- Ni2GeSi in Pmc21: GGA-PBEsol density of states N(E) averaged over approximately EF ± 0.2 eV 0.282 states/eV per atom
- rhombohedral As2 Be1 Ge1(11-20) slab in #160, 5.7 Å thick: revPBE (remark: doubtful) density of states N(E) averaged over approximately EF ± 0.2 eV 0.268 states/eV per atom
- AuCuSn2 in P-3m1: GGA-PBEsol density of states N(E) averaged over approximately EF ± 0.2 eV 0.344 states/eV per atom, mean Fermi velocity ⟨vF⟩ 11.01 10⁵ m/s
- tetragonal N1 Zr2(001) slab in #136, 4.9 Å thick: LDA density of states N(E) averaged over approximately EF ± 0.2 eV 0.976 states/eV per atom
- CdI2-type FeBr2 in P-3m1, sheet, 2 layers: LDA (VWN) density of states N(E) averaged over approximately EF ± 0.2 eV 1.013 states/eV per atom, spin polarization P close to the Fermi level -100 %, largest local magnetic moment (spin contribution) 3.452 μB
- HfMoN2 in P-6m2, (11-20) surface, 4.4 Å film: GGA-PBE density of states N(E) averaged over approximately EF ± 0.2 eV 0.651 states/eV per atom
- L12-ordered Fe3Pt: GGA-PBEsol density of states N(E) averaged over approximately EF ± 0.2 eV 1.155 states/eV per atom, spin polarization P close to the Fermi level -35.28 %, largest local magnetic moment (spin contribution) 2.520 μB [measured: ordered moment = 2.7 μB (for Fe)]
- tetragonal Ba1 Ni2 P2(100) slab in #139, 5.9 Å thick: vdW-DF-C09 density of states N(E) averaged over approximately EF ± 0.2 eV 0.625 states/eV per atom
- tetragonal Cd1 Co1 Ge1 Ni1 in #99: LDA density of states N(E) averaged over approximately EF ± 0.2 eV 0.576 states/eV per atom, mean Fermi velocity ⟨vF⟩ 3.681 10⁵ m/s
- TaNbN2 in Imm2, (100) surface, 7.3 Å film: rev-vdW-DF2 density of states N(E) averaged over approximately EF ± 0.2 eV 0.511 states/eV per atom
- orthorhombic In1 Ni2 Sb1 in #31: LDA density of states N(E) averaged over approximately EF ± 0.2 eV 0.396 states/eV per atom
- TaMo5 in Cmmm: PW91 density of states N(E) averaged over approximately EF ± 0.2 eV 0.541 states/eV per atom
- tetragonal Te8 W1 Zr1 in #89: GGA-PBE density of states N(E) averaged over approximately EF ± 0.2 eV 0.279 states/eV per atom
- monoclinic Ni5 Pd1 in #12: GGA-PBE density of states N(E) averaged over approximately EF ± 0.2 eV 1.688 states/eV per atom, spin polarization P close to the Fermi level -80.62 %, largest local magnetic moment (spin contribution) 0.699 μB
- orthorhombic Hf3 P2(010) slab in #62, 3.6 Å thick: GGA-PBEsol density of states N(E) averaged over approximately EF ± 0.2 eV 0.948 states/eV per atom
- tetragonal Al1 N3 Zr2 in #139: revPBE density of states N(E) averaged over approximately EF ± 0.2 eV 0.197 states/eV per atom
- Pt2Mo-type MoNi2(001) slab in #71, 3.8 Å thick: GGA-PBE density of states N(E) averaged over approximately EF ± 0.2 eV 2.162 states/eV per atom
- 1T-niobium(IV) sulfide, 2D slab, 3-layer: r²SCAN density of states N(E) averaged over approximately EF ± 0.2 eV 0.554 states/eV per atom
- NbWMo2 in Cmmm: GGA-PBE density of states N(E) averaged over approximately EF ± 0.2 eV 0.446 states/eV per atom, mean Fermi velocity ⟨vF⟩ 7.513 10⁵ m/s
- TiPd2Zn in P4/mmm, (110) surface, 9.1 Å film: GGA-PBEsol (remark: doubtful) density of states N(E) averaged over approximately EF ± 0.2 eV 0.815 states/eV per atom
- W3MoTe7Se in Pm, sheet, 2 layers: GGA-PBE density of states N(E) averaged over approximately EF ± 0.2 eV 0.252 states/eV per atom
- orthorhombic Mo1 Ta1 Ti1 W1(010) slab in #35, 9.1 Å thick: GGA-PBE density of states N(E) averaged over approximately EF ± 0.2 eV 1.130 states/eV per atom
- NiAs-type VP in P63/mmc, (10-10) surface, 5.4 Å film: MS2 density of states N(E) averaged over approximately EF ± 0.2 eV 0.887 states/eV per atom
- PtAu in P-6m2, (11-20) surface, 7.0 Å film: GGA-PBEsol (remark: doubtful) density of states N(E) averaged over approximately EF ± 0.2 eV 0.809 states/eV per atom
- sodium thallide, film with its surfaces parallel to the (110) planes, thickness ≈ 8 Å, La substituted for the outermost Na: LDA density of states N(E) averaged over approximately EF ± 0.2 eV 0.667 states/eV per atom
- L10 MnGa in P4/mmm, (110) surface, 9.4 Å film: GGA-PBE density of states N(E) averaged over approximately EF ± 0.2 eV 0.700 states/eV per atom, spin polarization P close to the Fermi level -5.41 %, largest local magnetic moment (spin contribution) 3.041 μB
- orthorhombic Al1 Bi2 In3 Sb2 in #42, 2D slab, 2-layer: PBE+D3(BJ) (remark: doubtful) density of states N(E) averaged over approximately EF ± 0.2 eV 0.169 states/eV per atom
- monoclinic Cu2 Zn1(100) slab in #12, 15.7 Å thick: LDA density of states N(E) averaged over approximately EF ± 0.2 eV 0.315 states/eV per atom
- TiSSe in P63mc, sheet, 2 layers: PBE+D3(BJ) density of states N(E) averaged over approximately EF ± 0.2 eV 0.257 states/eV per atom
- MoGeSi in I4mm, (110) surface, 9.3 Å film: GGA-PBE density of states N(E) averaged over approximately EF ± 0.2 eV 0.583 states/eV per atom
- In1 Pd3, film with its surfaces parallel to the (100) planes, t_film ≈ 8 Å, surface ∥ parent {110}_tet: GGA-PBEsol density of states N(E) averaged over approximately EF ± 0.2 eV 0.574 states/eV per atom
- Ag1 Al3, film with its surfaces parallel to the (11-20) planes, thickness ≈ 10 Å, Hg substituted for the outermost Ag: r²SCAN density of states N(E) averaged over approximately EF ± 0.2 eV 0.411 states/eV per atom